Computed values

When TiNbLaKO6 [F-43m, cubic] is calculated with GGA-PBEsol, the average volume per atom is 12.3 Å³ per atom.
We ran GGA-PBEsol on Ge3SiO8 [R-3, rhombohedral] (under biaxial strain of +2.4% in the (0001) plane) and found that its energy difference ΔE with respect to the unstrained lattice is 15.89 meV atom⁻¹ and its mean in-plane stress (negative in compression) is 12.55 GPa.
When Ta2CS [Amm2, orthorhombic] (under biaxial strain of +1.6% in the (001) plane) is calculated with MACE-MPA-0 (machine-learned potential), the energy difference ΔE with respect to the unstrained lattice is 4.329 meV atom⁻¹ and the mean in-plane stress (negative in compression) is 2.933 GPa.
We ran B3PW91 on 4H-ZnS [P6_3mc, hexagonal] (input structure in space group P63mc) and found that its calculated direct band gap is 3.395 eV. Experimentally, it has a band gap of 3.85 eV (4H).
When LiNaS2 [P6_3/mmc, hexagonal] (under biaxial strain of +3% in the (0001) plane) is calculated with GW (G0W0@PBE), the calculated bandgap is 2.77 eV.
When Al2BiLuO6 [R3, rhombohedral] is calculated with HSE06@PBE, the calculated bandgap is 4.25 eV.
When W3GeSi5 [Fmm2] (at 10 GPa) is calculated with GGA-PBEsol, the average volume per atom is 13.1 Å³ per atom.
We ran GGA-PBE on WZnO4 [P2/c, monoclinic] (uniaxial [010] strain of -1%) and found that its longest Zn bond length in the first coordination shell is 2.237 angstrom and its average transverse strain is 0.286 %.
We ran vdW-DF-cx on GaAuRu2 [P4/mmm, tetragonal] (remark: doubtful: it includes the strain energy of another functional's geometry) and found that its ΔH_f is 0.16 eV per atom.
When Al3GaSc2N6 [Cm, monoclinic] (uniaxial [100] strain of +0.5%) is calculated with GGA-PBEsol, the a is 13.27 angstrom, the b lattice parameter is 2.992 angstrom, the lattice constant c is 5.940 angstrom, the mass density is 4.700 g cm⁻³, the average nearest-neighbour interatomic distance is 2.065 angstrom and the minimum first-shell coordination distance d_min of Sc is 2.133 angstrom.
We ran PBE+D3 on InCuAg2 [Pmn2_1, orthorhombic] and found that its density of electronic states g(E) within roughly 0.2 eV on either side of the Fermi level is 0.296 states/eV per atom.
We ran GGA-PBEsol on Al2InAs2Sb [Imm2, orthorhombic] (uniaxial [001] strain of -3%, laterally clamped) and found that its directionally averaged hole effective mass (harmonic mean) is 0.142 m_e.
We ran MACE-MPA-0 (machine-learned potential) on PdCo4 [I4/mmm] and found that its min. optical phonon freq. at Γ (imag. as negative) is 101.4 1/cm.
We ran PBE+D4 on In2BAlN4 [I-4, tetragonal] (under biaxial strain of +2% in the (001) plane) and found that its calculated direct band gap is 1.283 eV.
When LiCl [Pm-3m, cubic] is calculated with r2SCAN meta-GGA, the average volume per atom is 17.4 Å³ per atom. When LiCl (Fm-3m) is measured, the volume is 17.00 Å³/atom (diffraction).
We ran r2SCAN+rVV10 on PtVSe2Te2 [P2/m, monoclinic] and found that its density of electronic states g(E) within roughly 0.2 eV on either side of the Fermi level is 0.398 states/eV per atom, its spin polarisation in the vicinity of the Fermi level is 37.64 % and its largest single-site spin moment (m_max) is 1.753 μ_B.